## SnO, two-dimensional (2D) nanosheet
DFT (LDA) results
calculated bandgap: 3.0 eV

## Co4Ni4Si3Ge (space group Pm), -2% uniaxial strain along [010]
DFT-PBE results
calculated bandgap: 0.0 eV

## Hf2Ag (space group Cmmm)
SevenNet-l3i5 (machine-learned potential) results
G_H: 22.53 GPa
E_VRH: 63.00 GPa
ω_max(Γ) of the simulation cell: 116.8 1/cm
energy relative to the I4/mmm ordering: 196.8 meV atom⁻¹
polycrystalline Poisson's ratio ν (Hill average): 0.398
polycrystalline P-wave velocity: 3.256 km s⁻¹

## IrAl3 (space group P-6m2)
MACE-MPA-0 (machine-learned potential) results
volume: 15 Å³/atom

## MoSeTe (space group P-3m1)
optB88-vdW results
calculated bandgap: 0.6 eV

## D019 Ti3Al, -0.75% biaxial strain in the (0001) plane
MACE-MPA-0 (machine-learned potential) results
volume: 16 Å³/atom
lab value: unstrained Ti3Al (P63/mmc): volume = 16.72 Å³/atom (300 K, diffraction)

## Si2CGe (space group Pm), at 4.5 GPa
DFT-PBEsol results
maximum distance from Si to its first-shell neighbors: 2.357 Å
volume change: -3.387 %

## EuTiO3 (space group I4/mcm)
PBE+U results
volume: 12 Å³/atom
lab value: EuTiO3 (Pm-3m): volume = 11.91 Å³/atom (diffraction)

## wurtzite CdS (space group P63mc)
DFT (r2SCAN) results
lattice parameter a: 4.168 Å
c lattice constant: 6.773 Å
crystallographic density D_x: 4.710 g/cm3
average nearest-neighbor distance: 2.547 Å
lab value: a = 4.139, c = 6.719 Å (X-ray diffraction), density = 4.82 g/cm³ (300 K)

## BaPbZr2O6 (space group P4/mmm), -1.5% uniaxial strain along [110]
revPBE results
remark: doubtful
electron effective mass: 0.52 m_e

## ordered PtS0.75Se1.25 (space group P3m1), P3m1 order with 25% unlike pairs
SCAN results
remark: doubtful: the gap is so narrow that the bands may be crossed or inverted
calculated bandgap: 0.1 eV

## PtPdSe2S2, two-dimensional (2D) nanosheet, +1.6% biaxial strain in its plane
DFT-PBE results
reciprocal of the direction-averaged inverse hole effective mass: 1.576 m_e
E_strained − E_unstrained: 5.205 meV atom⁻¹
average in-plane stress (tensile positive): 2.116 N/m

## tetragonal PbTiO3 (space group P4mm), at 16 GPa
DFT (LDA) results
volume: 11 Å³/atom
lab value: PbTiO3 (P4mm) at ambient pressure: volume = 12.62 Å³/atom (298 K, diffraction)

## WN (space group Fm-3m)
DFT (LDA) results
DOS near E_F (about ±0.2 eV): 0.617 states/eV per atom
total energy with respect to the WC structure type: 397.3 meV atom⁻¹

## Ga2S3 (space group P-3m1)
PBE+D3(BJ) results
volume: 19 Å³/atom
lab value: Ga2S3 (Cc): volume = 21.34 Å³/atom (294 K, diffraction)

## W5Mo2N7 (space group P-6m2), +4.5% shear strain between [0001] and [11-20]
SevenNet-0 (machine-learned potential) results
E_strained − E_unstrained: 2.316 meV atom⁻¹
shear stress τ: 1.929 GPa